We ran HSE06 on monoclinic Sc<sub>3</sub>InN<sub>4</sub> (C2/m) and found that its theoretical widest gap near the Fermi level is 1.881 eV and its theoretical gap between filled and empty levels is 1.881 eV.

We ran PBEsol on monoclinic Mg<sub>3</sub>Zn<sub>5</sub>S<sub>4</sub>Se<sub>4</sub> (Pm) and found that its theoretical widest gap near the Fermi level is 1.788 eV and its theoretical gap between filled and empty levels is 1.788 eV.

When Ga-site Si (Si<sub>Ga</sub>) (site 2 of 5) in trigonal Ga<sub>5</sub>Al<sub>3</sub>N<sub>8</sub> (P3m1) (1 in every 15 substituted) is calculated with PBE, the theoretical widest gap near the Fermi level is 2.175 eV and the theoretical gap between filled and empty levels is 0.000 eV.

Experimentally, GaS (P63/mmc) has a band gap of 2.5 eV. We ran r2SCANh on β-GaS (P6<sub>3</sub>/mmc) and found that its theoretical widest gap near the Fermi level is 2.348 eV and its theoretical gap between filled and empty levels is 2.348 eV.

Experiment gives undoped GaP (F-43m) a band gap of 2.26 eV (300 K). We ran HSE06 on neutral Ga on the P site (Ga<sub>P</sub>) in rhombohedral GaP (R-3m) (simulation box of 28 atoms) and found that its theoretical widest gap near the Fermi level is 0.811 eV and its theoretical gap between filled and empty levels is 0.000 eV.

When Si-site Al (Al<sub>Si</sub>) in monoclinic GeSiN<sub>2</sub>O (P2<sub>1</sub>) (1 in every 6 substituted) is calculated with PBEsol0, the theoretical widest gap near the Fermi level is 4.534 eV, the theoretical gap between filled and empty levels is 1.018 eV, the net spin moment of the cell is 1 μB and the largest spin moment on one atom is 0.326 μB.

In experiments on WMoS2Se2 (alloy, P63/mmc), the optical gap is 1.74 eV (nanostructure, UV-Vis absorbance). We ran HSE06@PBE on a neutral W-on-Mo antisite in WMoS2Se2 (P3m1) (24-atom cell) and found that its theoretical widest gap near the Fermi level is 1.215 eV and its theoretical gap between filled and empty levels is 1.215 eV.

In the lab, BN (hexagonal, P63/mmc) shows a band gap of 5.9 eV (direct). When w-BN (P63mc) is calculated with PBEsol0, the theoretical widest gap near the Fermi level is 7.137 eV and the theoretical gap between filled and empty levels is 7.137 eV.

As measured, Al0.8In0.2N (alloy, P63mc) has a band gap of 4.24 eV (film, along c, 300 K, spectroscopic ellipsometry). We ran PBEsol on a neutral N-site vacancy (V<sub>N</sub>) (site 1 of 5) in rhombohedral InAl<sub>4</sub>N<sub>5</sub> (R3m) (simulation box of 40 atoms) and found that its theoretical widest gap near the Fermi level is 1.788 eV and its theoretical gap between filled and empty levels is 0.000 eV.

In the lab, Mo0.5W0.5Se2 (monolayer, P63/mmc) shows an optical gap of 1.57 eV (monolayer, 300 K, photoluminescence). We ran HSEsol on hexagonal WMoSe<sub>4</sub> (P-6m2) and found that its theoretical widest gap near the Fermi level is 1.392 eV and its theoretical gap between filled and empty levels is 1.392 eV.

As measured, Hf2SSe3 (alloy, P-3m1) has a band gap of 1.35 eV (300 K, optical absorption edge). We ran revTPSS on monoclinic Hf<sub>2</sub>SSe<sub>3</sub> (Pm) and found that its theoretical widest gap near the Fermi level is 0.532 eV and its theoretical gap between filled and empty levels is 0.532 eV.

We ran PBE0 on Se-site P (P<sub>Se</sub>) (site 2 of 6) in trigonal MgZnSe<sub>2</sub> (P3m1) (1 in every 18 substituted) and found that its theoretical widest gap near the Fermi level is 2.462 eV and its theoretical gap between filled and empty levels is 0.000 eV.